DFT results

According to DFT (r2SCAN), the Y-Ga-Bi compound Y$_{5}$Ga$_{2}$Bi (#140) has a density of states at the Fermi level of 0.71 per eV per atom. At the DFT (r2SCAN) level, the Sc-Zr-Fe compound ScZr$_{3}$Fe (#62) shows an average net Bader charge per Sc atom of 1.19 e, an average net Bader charge per Zr atom of 0.29 e and an average net Bader charge per Fe atom of -2.05 e. At the DFT (r2SCAN) level, the Pt-Sn compound PtSn$_{2}$ (#14) shows an average volume per atom of 23.2 Å³ per atom. In the lab, PtSn2 (Fm-3m) shows a volume of 22.25 Å³/atom (diffraction). At the DFT (r2SCAN) level, Ca$_{5}$As$_{3}$F (#140) shows a 4s-projected electron count per As site in the occupied bands of 1.8, an occupied As 4s band center relative to the valence band maximum of -9.85 eV, a 4p-projected electron count per As site in the occupied bands of 5.0, an occupied As 4p band center relative to the valence band maximum of -1.79 eV, a 2p-projected electron count per F site in the occupied bands of 5.8 and an occupied F 2p band center relative to the valence band maximum of -7.70 eV.